Simulation summary

ordered In0.5GaAl0.5S3 (R3); DFT-PBEsol (remark: without LO-TO splitting); maximum zone-center phonon frequency (no LO-TO splitting) 373 cm^-1
AlRh (C2/m); MACE-MPA-0 (machine-learned potential); cell volume per atom 13.9 Å³/atom
YCoO3 (R-3c); DFT (LDA); cell volume per atom 9.7 Å³/atom
IrRhPt6 (P-6m2); DFT-PBEsol; DOS near E_F (about ±0.2 eV) 1.836 states/eV per atom
ordered Hf0.5Ti0.5Si2 (Amm2); PET-OMat-S (machine-learned potential); cell volume per atom 15.4 Å³/atom
In2AlP2As (P3m1); GFN1-xTB (tight binding); cell volume per atom 24.8 Å³/atom
Ru3Pt (Pmm2), uniaxially strained by +1.6% along [010]; PBE+SOC; DOS near E_F (about ±0.2 eV) 1.104 states/eV per atom; average Fermi velocity 3.752 10⁵ m/s
MnCoNi2 (Pmmm), +1.5% uniaxial strain along [010]; DFT-r2SCAN; magnetic moment 1.70 μB/atom
PrNi3Ga9 (R32); DFT-PBE; cell volume per atom 16.7 Å³/atom
Mg7La (P4/mmm); DFT-r2SCAN; cell volume per atom 25.0 Å³/atom
IrPt7 (Cmmm); DFT-r2SCAN; calculated energy gap 0.00 eV
HfV3O8 (Pm); SevenNet-l3i5 (machine-learned potential); frequency of the lowest Γ-point optical mode (negative values denote imaginary frequencies) 25.95 cm^-1
Be3ZnO3Se (Pm); HSE06@PBE; calculated minimum vertical band gap 1.304 eV
Ga3PAs2 (Cm); SevenNet-0 (machine-learned potential); energy per atom referenced to the Imm2 atomic arrangement 1.387 meV per atom
SnZnS2, sheet, on the lattice of SnZnSe2; DFT-PBE (remark: doubtful); VBM depth below vacuum 5.92 eV
Fe5BSi2 (I4/mcm); DFT-PBE; lattice constant a 8.695 angstrom; unit-cell edge length c 4.407 angstrom
Sc2VN3 (P-3m1), +2.4% uniaxial strain along [11-20]; DFT (LDA); strain averaged over the two transverse directions -0.506 %
ordered Hf0.5Zr0.5Ge0.5Si0.5O4 (P-1); PET-MAD-S 1.6 (machine-learned potential) (remark: without LO-TO splitting); maximum zone-center phonon frequency (no LO-TO splitting) 847 cm^-1
YSc3AlN5 (Cm), -0.5% biaxial strain in the (010) plane; DFT-PBE; calculated minimum vertical band gap 0.897 eV
Na6LiAgS4 (C2/m); DFT-PBE; cell volume per atom 23.7 Å³/atom
GaN, (0001) in-plane biaxial strain of +0.75%; r2SCAN+D3(BJ)-ATM; effective mass of electrons 0.18 m0; vs lab value: unstrained GaN (P63mc): electron mass = 0.2 m_e
Ta2NbW3 (Cmmm), -1% biaxial strain in the (001) plane; DFT-r2SCAN; calculated energy gap 0.00 eV
ordered Hf0.5Ti0.5O2 (Pmmm), [100]–[010] shear strain: +4.5%; DFT-PBE; reciprocal of the direction-averaged inverse hole effective mass 2.455 m0; E_strained − E_unstrained 7.945 meV per atom; shearing stress 4.812 GPa
ordered InP0.5As0.5 (F-43m); MACE-MPA-0 (machine-learned potential) (remark: without LO-TO splitting); maximum zone-center phonon frequency (no LO-TO splitting) 308 cm^-1
BaSn2Bi2 (P-3m1); DFT (LDA); cell volume per atom 34.8 Å³/atom
CdZn2O3 (P6_3mc), uniaxially strained by +0.8% along [0001]; DFT-r2SCAN; calculated minimum vertical band gap 0.530 eV
Ti3SiO8 (P2/m), -3.6% biaxial strain in the (001) plane, other dimensions held; GFN1-xTB (tight binding); effective mass of electrons 1.39 m0
In3PAs2 (Imm2); B3LYP; calculated minimum vertical band gap 0.877 eV; vs lab value: In3PAs2 (alloy, F-43m): band gap = 0.7 eV (0 K, transmission edge and photoluminescence)
HfSnSe4 (P-3m1), (0001) in-plane biaxial strain of +0.8%; optB88-vdW (remark: doubtful: the gap is so narrow that the bands may be inverted); reciprocal of the direction-averaged inverse hole effective mass 0.460 m0
ordered Nb0.5Ta0.5TiSi2 (Pmm2); PET-MAD-S 1.6 (machine-learned potential); formation enthalpy -0.41 eV/atom
WS2, 2D sheet; DFT-PBEsol; DOS near E_F (about ±0.2 eV) 0.239 states/eV per atom
monoclinic AlNbO4, (100) in-plane biaxial strain of +4.5%; DFT-PBE (remark: doubtful); effective mass of electrons 1.37 m0